DFT results

Formula & Space group & experiment & Functional & Volume at 300 K with vibrations by r2SCAN [Å³ per atom] \\
\hline
GeMg₂O₄ & Fd3̄m & volume = 10.01 Å³/atom (diffraction) & r2SCAN, at 300 K with vibrations & 10.14 \\
fluorite-type CoSi2 & Fm-3m & volume = 12.87 Å³/atom (diffraction) & r2SCAN, at 300 K with vibrations & 12.64 \\
Fe₂₃Hf₆ & Fm3̄m & - & r2SCAN, at 300 K with vibrations & 13.80 \\
CaPd₃Se₄ & Pm3̄n & - & r2SCAN, at 300 K with vibrations & 21.58 \\
CsCl-type AlNi & - & volume = 11.96 Å³/atom (diffraction) & r2SCAN, at 300 K with vibrations & 11.89 \\
Al₂O₆Te & P4₂/mnm & - & r2SCAN, at 300 K with vibrations & 9.72 \\
zinc blende MnS & - & volume = 21.95 Å³/atom (diffraction) & r2SCAN, at 300 K with vibrations & 21.36 \\
Zr2Rh6B & Fm-3m & - & r2SCAN, at 300 K with vibrations & 14.42 \\
rutile CrO₂ & P4₂/mnm & volume = 9.50 Å³/atom (diffraction) & r2SCAN, at 300 K with vibrations & 9.51 \\
Al₄Be₁₆Rh₃Ru & P3m1 & - & r2SCAN, at 300 K with vibrations & 9.59 \\
LiPd2Be15 & P-6m2 & - & r2SCAN, at 300 K with vibrations & 9.27 \\
zinc blende CdTe & - & volume = 34.01 Å³/atom (diffraction) & r2SCAN+rVV10, at 300 K with vibrations & 34.81 \\
As₃₆Pd₅Ru₇ & P3̄ & - & r2SCAN, at 300 K with vibrations & 19.65 \\
FGe₄Na₅Nd₄O₁₆ & I4̄ & - & r2SCAN, at 300 K with vibrations & 13.98 \\
AlGdO₃ perovskite & - & volume = 10.38 Å³/atom (295 K, diffraction) & r2SCAN, at 300 K with vibrations & 10.48 \\
Al₃Ti₂Zn₃ & Pmmm & - & r2SCAN, at 300 K with vibrations & 15.09 \\
delafossite AlAuO₂ & R3̄m & - & r2SCAN, at 300 K with vibrations & 11.25 \\
Cu₃Mg & P6₃/mmc & - & r2SCAN, at 300 K with vibrations & 13.23 \\
tungstenite (S₂W) & P6₃/mmc & volume = 17.68 Å³/atom (diffraction) & r2SCAN+rVV10, at 300 K with vibrations & 18.47 \\
Cu₃Li & Pm3̄m & - & r2SCAN, at 300 K with vibrations & 11.76 \\
CeNPb & P4/nmm & - & r2SCAN, at 300 K with vibrations & 22.99 \\
Lu₂O₅Zr & Cmcm & - & r2SCAN, at 300 K with vibrations & 15.05 \\
YCoC & Pmmm & - & r2SCAN, at 300 K with vibrations & 15.42 \\
Mg3BeSi2O8 & R3 & - & r2SCAN, at 300 K with vibrations & 11.40 \\